First-principles data

Within B3PW91, ScAgS2 [#156] is found to have a calculated E_gap of 2.90 eV.

Within DFT-HSE06, SrCa2As2 [#164] (-1.2% biaxial strain in the (0001) plane) is found to have a calculated E_gap of 2.28 eV.

Within rVV10, ordered Sn0.4Ge0.6Se0.2Te0.8 [#160] (-0.8% biaxial strain in the (11-20) plane) is found to have a calculated E_gap of 0.43 eV.

NaIn2SbTe2 [I-4m2] was studied in DFT (LDA) (remark: doubtful: the gap is so narrow that the bands may be crossed or inverted), where its calculated E_gap equals 0.09 eV.

LaLuV2O8 [I-4m2] was studied in DFT-HSE06, where its calculated E_gap equals 4.47 eV.

Ru3GeSi2 [#123] was studied in TM, where its calculated E_gap equals 0.00 eV.

MgTlAsCl6 [#149] (on the lattice of MgTlSbCl6) was studied in DFT-PBEsol, where its calculated E_gap equals 3.13 eV.

Within DFT (LDA), Rb2LaBiS4 [#10] is found to have a calculated E_gap of 1.90 eV.

1T-VSe2 (+1% uniaxial strain along [0001]) was studied in HSE06+D3(BJ), where its calculated E_gap equals 0.00 eV.

Within DFT-HSE06, GaAlNAs [#156] (at 3 GPa) is found to have a calculated E_gap of 0.00 eV.

Li5NbO5 [#12] was studied in vdW-DF-cx, where its calculated E_gap equals 3.02 eV.

AgGaTe2 [#122] (-1.5% uniaxial strain along [110]) was studied in evGW@r²SCAN, where its calculated E_gap equals 1.33 eV. When unstrained AgGaTe2 (I-42d) is measured, the band gap is 1.32 eV.

Hf2SnSSe5 [#156] (+0.8% uniaxial strain along [11-20]) was studied in HSE06+D3(BJ), where its calculated E_gap equals 1.01 eV.

Pb2SnSSe2 [#164] (+2% biaxial strain in the (10-10) plane) was studied in BEEF-vdW, where its calculated E_gap equals 0.18 eV.

MgZn2O3 [#119] was studied in HLE17, where its calculated E_gap equals 2.98 eV. When MgZn2O3 (alloy, P63mc) is measured, the band gap is 3.99 eV (film, optical transmission).

CuAg2SnSe4 [#82] was studied in DFT-r2SCAN, where its calculated E_gap equals 0.00 eV.

Within DFT-r2SCAN, Ba2SrWO6 [#225] (on the lattice of Ba2SrSeO6) is found to have a calculated E_gap of 3.42 eV.

RbAlSbH [#160] was studied in PBEsol+SOC, where its calculated E_gap equals 1.50 eV.

HfRuI6 [#162] (+1.5% biaxial strain in the (0001) plane, other dimensions held) was studied in HSE06+D3, where its calculated E_gap equals 2.41 eV.

tetragonal YSi2 was studied in HISS, where its calculated E_gap equals 0.00 eV. In the lab, YSi2 (phase not stated) shows a band gap of 0 eV (metallic, no gap).

Within rVV10, Cd2SbAsBr2 [#6] is found to have a calculated E_gap of 0.31 eV.

Within DFT-HSE06, BaSrCrTaO6 [#216] (at 2 GPa) (remark: not the ground state) is found to have a calculated E_gap of 3.72 eV.

Within SCAN, 2H-MoTe2 [#194] (+3.6% shear strain between [11-20] and [0001]) is found to have a calculated E_gap of 0.90 eV. When unstrained MoTe2 (2H, P63/mmc) is measured, the band gap is 1.0 eV (bulk, indirect).

Within DFT-HSE06, MgSnTe2 [#166] (remark: doubtful) is found to have a calculated E_gap of 0.28 eV.